Calculated properties

crystal & space group & case & measured & functional & remark & result \\
\hline
NaLi$_2$BiBr$_6$ & R-3 & - & - & DFT (PBEsol) & - & orientationally averaged effective hole mass (harmonic average) 1.880 m_e; polycrystalline shear modulus in the Voigt-Reuss-Hill approximation 7.87 GPa; Hill-averaged Young's modulus 19.81 GPa; single-crystal elastic constant C11 33.64 GPa; single-crystal elastic constant C12 10.98 GPa \\
BaZn$_2$SiSn & I4mm & fixed BaZn$_2$AlSn cell & - & DFT (LDA) & - & density of states within about 0.2 eV of the Fermi energy 0.266 states/eV per atom \\
RbCsZn$_2$As$_2$ & P-3m1 & - & - & DFT (LDA) & - & single-crystal elastic constant C13 11.40 GPa; single-crystal elastic constant C33 55.75 GPa; single-crystal elastic constant C44 16.95 GPa; Voigt-Reuss-Hill Poisson ratio ν$_{VRH}$ 0.227; longitudinal sound velocity v$_l$ (polycrystalline) 3.798 km s⁻¹; aggregate shear-wave velocity V$_S$ 2.258 km s⁻¹ \\
delta-AuSn & - & +3% [1-100] uniaxial strain, lateral dimensions fixed & - & HISS & without LO-TO splitting & top zone-centre optical mode 156 cm⁻¹ \\
MgHgZn$_2$S$_4$ & I-42m & - & - & DFT (r2SCAN) & - & min. optical phonon freq. at Γ (imag. as negative) 52.61 cm⁻¹; lattice thermal conductivity at 300 K, averaged over x, y and z 3.903 W m⁻¹ K⁻¹; phonon thermal conductivity κ$_{ph}$ in the plane normal to c at 300 K 4.177 W m⁻¹ K⁻¹; c-axis lattice thermal conductivity at 300 K 3.356 W m⁻¹ K⁻¹; lattice thermal conductivity (κ$_{xx}$ + κ$_{yy}$ + κ$_{zz}$)/3 at 300 K with one isotope per element 3.981 W m⁻¹ K⁻¹ \\
SnCd$_4$S$_2$Te$_3$ & R3m & - & - & rSCAN & doubtful: it includes the strain energy of another functional's geometry & formation enthalpy -0.47 eV per atom \\
MnP-type tungsten monophosphide & Pnma & +1.5% isotropic strain within the (001) plane & unstrained WP (Pnma): volume 14.39 Å³/atom (diffraction) & PET-OMAD-S (machine-learned potential) & - & volume per atom 14.5 Å³ per atom \\
Al2Sn2SeS3 & Fmm2 & - & - & TM & - & volume per atom 23.5 Å³ per atom \\